DFT results

Hg₆BeTe₇ in R3, rhombohedral, zinc-on-mercury substitution (site 1 of 2), 1 out of 12 / HSE06 hybrid DFT / calculated widest gap near the Fermi level 0.552 eV / calculated gap between filled and empty levels 0.552 eV
arsenic triselenide in C2/m, monoclinic, iridium-on-arsenic substitution (3-fold site), 1 out of 12 / TPSS / calculated widest gap near the Fermi level 0.488 eV / calculated gap between filled and empty levels 0.488 eV; vs observed: undoped As2Se3 (amorphous): optical gap 1.8 eV (approximate)
KNa2PO3S in Cm, neutral P vacancy, 32-atom cell / DFT (PBEsol) / calculated widest gap near the Fermi level 3.104 eV / calculated gap between filled and empty levels 0.123 eV
TiFeBiSrO₆ in R3, rhombohedral / DD-r2SCANH (remark: not the ground state) / calculated widest gap near the Fermi level 3.424 eV / calculated gap between filled and empty levels 3.424 eV / largest spin moment on one atom 4.130 μB
In2TeS, P substituting for S in a sheet, 1 in 9 / HSE12 (remark: doubtful) / calculated widest gap near the Fermi level 1.084 eV
Li2GeF6 in P42/mnm / DD-RSH-CAM / calculated widest gap near the Fermi level 13.87 eV / calculated gap between filled and empty levels 13.87 eV
Rb4In2S5 in P-1, N substituting for S (site 3 of 5), 10% N / r2SCAN0 / calculated widest gap near the Fermi level 3.473 eV / calculated gap between filled and empty levels 3.473 eV / net spin moment of the cell 1 μB / largest spin moment on one atom 0.620 μB
ZrTl₂S₃ in P2₁/m, monoclinic / HSEsol / calculated widest gap near the Fermi level 1.363 eV / calculated gap between filled and empty levels 1.363 eV
Tl2PtCl4Br2 in I4/mmm, Bi substituting for Pt, 1 in 4 / WC / calculated widest gap near the Fermi level 1.152 eV / calculated gap between filled and empty levels 0.000 eV
Al₂Ga₅N₅P₂ in P1, triclinic, neutral vacancy on the aluminum sublattice (4-fold site), supercell of 28 atoms / HSE06 hybrid DFT / calculated widest gap near the Fermi level 0.723 eV / calculated gap between filled and empty levels 0.000 eV
Cd3Se2Te in Imm2, P substituting for Se, 1 in 10 / HSE06 hybrid DFT / calculated widest gap near the Fermi level 1.284 eV / calculated gap between filled and empty levels 0.000 eV
palladium tetrafluoride in I4₁md, tetragonal / r2SCAN+D3(BJ)-ATM / calculated widest gap near the Fermi level 1.296 eV / calculated gap between filled and empty levels 1.296 eV
SnIn₄O₈ in C2/m, monoclinic, neutral vacancy on the indium sublattice (4-fold site), supercell of 26 atoms / revPBE0 (remark: doubtful) / calculated widest gap near the Fermi level 2.717 eV
magnesium orthosilicate in Cmc2₁, orthorhombic, zirconium-on-magnesium substitution (4-fold site), 1 out of 12 / HSE06 hybrid DFT / calculated widest gap near the Fermi level 5.217 eV / calculated gap between filled and empty levels 0.722 eV / net spin moment of the cell 2 μB / largest spin moment on one atom 1.292 μB; vs observed: undoped Mg2SiO4 (forsterite, Pnma): band gap 8.8 eV (298 K, approximate value)
HfK₂TeO₆ in Fm3̄m, cubic / AM05 / calculated widest gap near the Fermi level 2.518 eV / calculated gap between filled and empty levels 2.518 eV
Cs₆OTe₂ in P3̄, trigonal / HSE06 hybrid DFT / calculated widest gap near the Fermi level 2.644 eV / calculated gap between filled and empty levels 2.644 eV
rhombohedral bismuth ferrite in R3c, rhombohedral, vanadium-on-bismuth substitution, 1 out of 8 / HSE06 hybrid DFT (remark: doubtful) / calculated widest gap near the Fermi level 2.699 eV
PdLa₂BaO₅ in P4/mbm, tetragonal, selenium-on-oxygen substitution (6-fold site), 1 out of 20 / TPSSh / calculated widest gap near the Fermi level 3.120 eV / calculated gap between filled and empty levels 3.120 eV
alpha-quartz GeO2 in P3121, Ir substituting for Ge, 1 in 9 / HSE06 hybrid DFT / calculated widest gap near the Fermi level 2.537 eV / calculated gap between filled and empty levels 2.537 eV / net spin moment of the cell 1 μB / largest spin moment on one atom 0.482 μB; vs observed: undoped GeO2 (hexagonal, quartz type, P3121): band gap 6.6 eV
Mg2CdZnS4 in P3m1 / HSE06 hybrid DFT / calculated widest gap near the Fermi level 2.899 eV / calculated gap between filled and empty levels 2.899 eV
low quartz (silica), germanium-on-oxygen substitution, 1 out of 18 / revPBE0 (remark: doubtful) / calculated widest gap near the Fermi level 2.905 eV; vs observed: SiO2 (P3221): optical gap 8.5 eV (the onset of absorption, not the exciton's peak, at 80 K, by optical absorption, on a single crystal)
Ca₂KRbSb₂ in P4mm, tetragonal, strontium-on-rubidium substitution, 1 out of 4 / r2SCAN meta-GGA / calculated widest gap near the Fermi level 1.190 eV / calculated gap between filled and empty levels 0.078 eV
wolframite-type NiMoO4 in P2/c, Co substituting for Ni, 1 in 4 / HSE06 hybrid DFT (remark: not the ground state) / calculated widest gap near the Fermi level 2.582 eV / calculated gap between filled and empty levels 2.582 eV / net spin moment of the cell 9 μB / largest spin moment on one atom 2.656 μB; vs observed: undoped NiMoO4 (P2/c): band gap 1.7 eV (polycrystal, 295 K, optical reflectance edge)
In₃Sc₂Y₃N₈ in Cm, monoclinic, neutral vacancy on the nitrogen sublattice (site 8 of 8), supercell of 32 atoms / r2SCAN+D3(BJ) / calculated widest gap near the Fermi level 0.757 eV / calculated gap between filled and empty levels 0.000 eV